Relaxed structures from a DFT study of Ca on Si's site in Si (Fd-3m)

They can include metastable forms and reference structures, such as a clean host or a free molecule. Learned potentials proposed many of the starting structures, and made any amorphous part.

A periodic cell (CaSi53, charge -1, atomic moments summing to 0.4 μB), relaxed in r2SCAN:
54
Lattice="8.1665 -8.1665 0 8.1665 0 8.1665 0 -8.1665 8.1665" pbc="T T T"
Ca 8.54 -7.181 1.636
Si 4.899 -3.538 2.057
Si 2.297 -0.93 2.06
Si 6.723 -5.349 2.684
Si 8.884 -10.248 3.351
Si 3.409 -4.788 3.409
Si 6.034 -7.491 3.452
Si 7.527 -8.844 4.686
Si 10.214 -6.165 4.687
Si 2.037 -3.425 4.743
Si 4.791 -0.679 4.742
Si 4.695 -6.154 4.844
Si 7.517 -3.337 4.843
Si 6.148 -10.217 6.047
Si 8.912 -12.989 6.103
Si 11.589 -10.227 6.089
Si 8.859 -7.494 6.092
Si 6.113 -4.753 6.129
Si 3.337 -7.49 6.197
Si 7.546 -11.571 7.38
Si 4.79 -8.873 7.436
Si 10.226 -8.863 7.443
Si 12.933 -6.183 7.375
Si 10.238 -3.426 7.433
Si 7.493 -6.13 7.451
Si 4.763 -3.402 7.497
Si 1.898 -6.251 7.56
Si 7.608 -0.533 7.557
Si 6.168 -12.975 8.657
Si 11.523 -12.982 8.737
Si 14.343 -10.16 8.737
Si 3.535 -10.343 8.788
Si 8.851 -10.219 8.812
Si 6.138 -7.507 8.814
Si 11.582 -7.486 8.809
Si 8.871 -4.773 8.81
Si 10.227 -11.589 10.144
Si 12.955 -8.857 10.144
Si 4.757 -6.121 10.129
Si 7.49 -3.387 10.127
Si 7.496 -8.861 10.184
Si 10.222 -6.132 10.181
Si 11.615 -15.684 11.518
Si 14.319 -12.949 11.492
Si 11.57 -10.204 11.528
Si 8.86 -12.837 11.62
Si 6.152 -10.221 11.576
Si 8.863 -7.499 11.551
Si 12.952 -11.585 12.845
Si 10.221 -8.858 12.922
Si 7.496 -6.127 12.893
Si 11.582 -12.95 14.209
Si 14.352 -15.71 14.263
Si 8.853 -10.142 14.364
